Calculated properties

When zinc blende InP (space group F4̄3m, no. 216) (under +1.2% shear between [110] and [001]) is calculated with GW (G0W0 from PBE), the computed band gap is 0.99 eV. When unstrained InP (zincblende, F-43m) is measured, the band gap is 1.42 eV.
We ran PET-OMAD-S+D3(BJ) (machine-learned potential) on ZnCdSe₂ (space group P3m1, no. 156) and found that its shear modulus (Hill average) is 18.70 GPa, its Young's modulus (Hill average) is 50.83 GPa, its elastic constant C11 is 82.51 GPa, its elastic constant C12 is 48.12 GPa, its elastic constant C13 is 43.40 GPa and its elastic constant C33 is 107.5 GPa.
When ScLaO₃ (space group Pmm2, no. 25) is calculated with MACE-MPA-0 (machine-learned potential), the formation energy is -3.39 eV per atom.
When ilmenite-type MnGeO₃ (space group R3̄, no. 148) (+1% axial strain in the [0001] direction) is calculated with DFT-PBE, the largest spin moment on one atom is 4.762 μB. Experiment gives unstrained MnGeO3 (R-3) an ordered moment of 4.6 μB (for Mn, 4.2 K, time-of-flight neutron powder diffraction).
We ran DFT-PBEsol on Ag₁₀LaBa (space group Pmmm, no. 47) and found that its density of states within about 0.4 eV of the Fermi level is 0.467 states/eV per atom.
We ran DFT (LDA) on VZrN₂ (space group R3̄m, no. 166) (lattice fixed to that of ZrTiN₂) and found that its density of states within about 0.2 eV of the Fermi level is 0.549 states/eV per atom and its mean Fermi velocity is 4.246 10⁵ m/s.
When Hg₂SeTe (space group R3m, no. 160) is calculated with PET-OMat-S (machine-learned potential), the elastic constant C44 is 12.76 GPa, the Poisson's ratio (Hill average) is 0.325, the longitudinal speed of sound in a polycrystal is 2.730 km/s, the transverse speed of sound in a polycrystal is 1.391 km/s and the elastic Debye temperature is 143.3 K.
When CoRh (space group Pm3̄m, no. 221) is calculated with WC, the net magnetic moment is 1.59 μB per atom.
When YLuSi2O7 (space group C2) (+1.5% uniaxial strain along [010]) is calculated with DFT-PBE, the volume is 13.1 Å³ per atom.
When TlAgSe₂ (space group R3m, no. 160) is calculated with vdW-DF-cx (remark: doubtful: it includes the strain energy of another functional's geometry), the energy relative to the P3m1 structure is -12.16 meV/atom.
When TaGe (space group F4̄3m, no. 216) is calculated with RPBE, the volume is 25.7 Å³ per atom.
We ran DFT-r2SCAN on TiSiO₄ (space group P3̄m1, no. 164) and found that its mean electron effective mass is 1.29 electron masses.
We ran MACE-MPA-0 (machine-learned potential) on Mo₂VN₃ (space group P6̄m2, no. 187) and found that its formation energy is -0.59 eV per atom.
We ran optB86b-vdW on a sheet of PdTaNbS6 and found that its density of states within about 0.2 eV of the Fermi level is 0.161 states/eV per atom.
When GeSiC₂ (space group R3m, no. 160) is calculated with SevenNet-l3i5 (machine-learned potential), the formation energy is 0.07 eV per atom.
When SiGe (space group R-3m) is calculated with DFT (LDA), the bulk modulus is 86 GPa.
When AgMo₄ (space group I4/mmm, no. 139) is calculated with DFT-PBEsol, the formation energy is 0.33 eV per atom.
When NbWCdKO₆ (space group F4̄3m, no. 216) is calculated with TPSS, the density of states within about 0.2 eV of the Fermi level is 0.289 states/eV per atom.
When SnZrSrBaO₆ (space group F4̄3m, no. 216) ((001) plane strained biaxially by +2%) is calculated with rigid-ion Morse (force field), the energy relative to the unstrained cell is 11.70 meV/atom and the mean in-plane stress, positive in tension is 6.310 GPa.
We ran LDA (VWN) on Ti12In2TlSn (space group P-6m2) and found that its density of states within about 0.4 eV of the Fermi level is 1.229 states/eV per atom.
When Ga₂Ir₂Y₃Sb₂ (space group C2/m, no. 12) (+1% axial strain in the [001] direction) is calculated with DFT-PBEsol, the longest distance from Ga to its first shell of neighbours is 2.517 Å and the mean transverse strain is -0.332 %.
We ran PET-MAD-S 1.6 (machine-learned potential) on ScSe (space group F4̄3m, no. 216) (remark: doubtful: it includes the strain energy of another functional's geometry) and found that its energy relative to the P-3m1 structure is 263.2 meV/atom.
When Li2V3SbO8 (space group R-3m) is calculated with DFT-r2SCAN, the largest spin moment on one atom is 1.830 μB.
We ran MACE-MPA-0 (machine-learned potential) on WO₃ (space group Cmcm, no. 63) and found that its lowest optical phonon at the zone centre (negative if imaginary) is -47.42 cm⁻¹.
When Ti₂TaBa₃O₉ (space group P4/mmm, no. 123) is calculated with DFT-r2SCAN, the density of states within about 0.4 eV of the Fermi level is 0.165 states/eV per atom and the largest spin moment on one atom is 0.379 μB.
When RhNaO₂ (space group R3̄m, no. 166) is calculated with SevenNet-l3i5 (machine-learned potential), the volume is 13.4 Å³ per atom.
When Sn₂Pt₂Y (space group I4/mmm, no. 139) is calculated with DFT-PBE, the density of states within about 0.2 eV of the Fermi level is 0.520 states/eV per atom.
When Al2PAs (space group P-4m2) is calculated with SevenNet-l3i5+D3(BJ) (machine-learned potential), the bulk modulus is 88 GPa.
When NbTaLi₂S₆ (space group R3, no. 146) is calculated with DFT-PBE, the volume is 20.0 Å³ per atom.
We ran DFT-PBEsol on a 2D sheet of GaHgSSe and found that its mean distance to the nearest neighbour is 2.497 Å, its height between the outermost atoms is 4.612 Å, its lattice constant a is 3.941 Å and its mean distance from the Hg site to its 4 nearest neighbours is 2.489 Å.
When GaTlS₂ (space group P6̄m2, no. 187) is calculated with r2SCAN+D3(BJ), the formation energy is -0.49 eV per atom.
When L10 FeNi (space group P4/mmm, no. 123) ([001] axis strained by +1.6%, remaining dimensions unchanged) is calculated with DFT-PBEsol, the mean distance to the nearest neighbour is 2.467 Å, the shortest distance from Fe to its first shell of neighbours is 2.467 Å and the longest distance from Fe to its first shell of neighbours is 2.503 Å.